First-principles data

Within PBEsol, HgCdMg2Se4 [No. 6] (+1.5% (100) biaxial strain, out-of-plane dimension fixed) is found to have a computed E_g of 0.8 eV.
Measurements on Cu2ZnGeSe4 (I-42m) find a volume of 21.73 Å³/atom (diffraction). stannite CZGeSe was studied in LDA, where its atomic volume equals 21 Å³ per atom.
Ni2HfSi2 [No. 139] was studied in optB88-vdW, where its mean density of states in a window of roughly ±0.2 eV centred on E_F equals 0.518 states/eV per atom.
TiGeSi [No. 65] was studied in rev-vdW-DF2, where its atomic volume equals 16 Å³ per atom.
Sn2CaTe3 [No. 164] was studied in TM, where its electron band mass equals 0.18 m0.
Within r2SCAN+D3(BJ), PtZrHf2Se7Te [No. 6] is found to have an atomic volume of 25 Å³ per atom.
Within PBEsol, AlZn3 [No. 12] (-1% isotropic strain within the (010) plane) is found to have a lowest optical-branch frequency at the BZ center (negative for an imaginary mode) of 84.91 cm-1.
InPbS3 [P-31m] was studied in HSE06+D3(BJ), where its formation energy equals -0.4 eV per atom.
Sr3CaS4 [Cmmm] was studied in SevenNet-l3i5 (machine-learned potential), where its formation energy equals -2.1 eV per atom.
chalcopyrite ZnSiAs2 [I-42d] was studied in r2SCAN, where its atomic volume equals 21 Å³ per atom.
AlPt2HfCa [No. 119] was studied in r2SCAN, where its electrical resistivity at 300 K equals 39 micro-ohm cm.
Within PBEsol, ScYSi [No. 129] (remark: without LO-TO splitting) is found to have a maximum zone-center phonon frequency (no LO-TO splitting) of 266 cm-1.
Within optB86b-vdW, PbAuNaTe2 [No. 13] is found to have an orientationally averaged effective hole mass (harmonic average) of 0.459 m0.
NaCdPO4 [I-4] was studied in HSE06, where its computed E_g equals 4.9 eV.
Within mBEEF, Mg3SrS4 [No. 123] is found to have a computed E_g of 3.0 eV.
Measurements on AgAlS2 (chalcopyrite, I-42d) find a band gap of 3.13 eV. silver thioaluminate [No. 33] was studied in r2SCAN, where its computed E_g equals 2.7 eV.